First-principles data

crystal	symmetry	system	experimental value	theory	remark	result
GeSiO₄	Cmmm	at 3 GPa	-	PBE	-	me* 0.36 m0
SnPb₂Se₂Te	Immm	-	-	TPSS	-	calculated bandgap energy 0.00 eV
Ca2CrO2Cl2	I4/mmm	-	-	PBEsol	not the ground state	harmonic mean of the directional hole effective masses 1.780 m0
W₃MoSe₂Te₆	Pm	-1.5% biaxial strain in the (001) plane	-	rev-vdW-DF2	-	near-Fermi-level density of states (DOS, window half-width ≈ 0.4 eV) 0.281 states/eV per atom; E(ε) − E(0) 6.087 meV atom⁻¹; mean in-plane stress (negative in compression) -2.723 GPa
WMoO₆	P4/nmm	at 10 GPa	-	r²SCAN	-	volume per atom 13.3 A^3/atom
GaAs	-	-	volume = 22.59 Å³/atom (diffraction)	PBE+D3	-	volume per atom 23.5 A^3/atom
Rb₄Pd₃Ni₃S₈	C2	-1% biaxial strain in the (001) plane	-	r²SCAN+rVV10	-	volume per atom 22.6 A^3/atom
rock-salt TiN	Fm-3m	+3.6% biaxial strain in the (001) plane	-	PBE	-	near-Fermi-level density of states (DOS, window half-width ≈ 0.2 eV) 0.465 states/eV per atom; mean magnitude of the group velocity on the Fermi surface 6.528 10⁵ m/s; E(ε) − E(0) 42.02 meV atom⁻¹; mean in-plane stress (negative in compression) 18.22 GPa
cubic BaTiO₃	-	+1% uniaxial strain along [110]	-	PET-MAD-S 1.6 (machine-learned potential)	-	E(ε) − E(0) 1.128 meV atom⁻¹; uniaxial normal stress (compression negative) 2.809 GPa
Sn2S3Se	-	sheet, +2% biaxial strain in its plane	-	HSE06@PBE	-	calculated min. direct gap 2.000 eV
Pb₂BiTaS₆	C2/m	-	-	PBE	-	unit-cell parameter a 12.06 angstrom; unit-cell edge length b 7.108 angstrom; c lattice constant 7.218 angstrom; mass density 6.489 g/cm³; mean distance to the closest neighbouring atom 2.577 angstrom; conventional unit-cell parameter β 124.5 °
TaNbO5	Pm	at 6 GPa	-	PET-MAD-S 1.6+D3(BJ) (machine-learned potential)	-	volume per atom 13.1 A^3/atom
InGaS₂	R3m	-	-	SevenNet-0+D3(BJ) (machine-learned potential)	-	Hill-averaged shear modulus GH 15.58 GPa; E_VRH 40.75 GPa; C11 85.24 GPa; C12 37.10 GPa; C13 11.22 GPa; C33 49.46 GPa
VWO5	I4mm	at 2.5 GPa	-	CHGNet 0.3.0 (machine-learned potential)	-	volume per atom 16.8 A^3/atom
B1 HfN	-	-	C44 = 150 GPa (295 K, neutron scattering), Poisson's ratio = 0.25 (cubic), Debye temperature = 421 K (B1, calorimetric, computed per mole of metal atoms, not per mole of all atoms, low-temperature specific heat)	PBE	-	C44 118.1 GPa; VRH Poisson's ratio 0.257; aggregate compressional wave velocity VP 5.964 km s⁻¹; polycrystalline shear wave velocity 3.413 km s⁻¹; Debye temperature from elastic wave velocities 496.3 K
vacancy-ordered double perovskite Rb2TiCl6	Fm-3m	-	-	PBEsol	-	lowest zone-centre optic mode frequency (negative when imaginary) 42.91 cm⁻¹